Computed values

compound	symmetry	theory	B_0 [GPa]	observed
MgK2ZnH6	Fm-3m	B3LYP	40	-
Ca2RuNiGe2	P-4m2	HISS	68	-
As4CuHf2	P-4m2, No. 115	GGA-PBEsol	122	-
Br4Cl2InLiNa2	P1, No. 1	PET-MAD-S 1.6 (machine-learned potential)	15	-
V8Ni3Pd	C2/m	GGA-PBEsol	214	-
Ca4AsPF2	Pmm2	GGA-PBEsol	57	-
half-Heusler GeIrNb	-	PET-OMAD-S (machine-learned potential)	203	-
ordered Hg0.25Cd0.75Te	I-42m, No. 121	PET-OMAD-S (machine-learned potential)	40	-
CdMg3Se3Te	R3m, No. 160	GGA-PBEsol	45	-
LiTiRhPb	F-43m	DFT-LDA	141	-
ordered InAs0.25Sb0.75	P-4m2, No. 115	GGA-PBEsol	45	-
CoLa3Sn	Pm-3m, No. 221	GGA-PBEsol	55	-
Sc7AlN8	Cmmm	GGA-PBEsol	216	-
CuAu-ordered copper indium disulfide	-	DFT-LDA	84	CuInS2 (I-42d): bulk modulus = 75 GPa
Pb4CdTe5	I4/mmm	GFN1-xTB (tight binding)	80	-
CsKTe	P42/mmc, No. 131	GGA-PBEsol	13	-
AgLaMg2	F-43m, No. 216	GGA-PBEsol	51	-
Ca3Se2Te	P-3m1, No. 164	HSE06 hybrid DFT	47	-
CN3Nb4	Fmm2, No. 42	GGA-PBEsol	324	-
BaCu3O6Sr2	C2/m, No. 12	GGA-PBEsol	118	-
IrSrZn	P-6m2, No. 187	HSE06 hybrid DFT	68	-
LaPdSb	F-43m	PET-OMat-S (machine-learned potential)	75	-
CsRbLi2SnSe4	P2	GGA-PBEsol	15	-
ZrW2Mo5	I4/mmm	GGA-PBEsol	257	-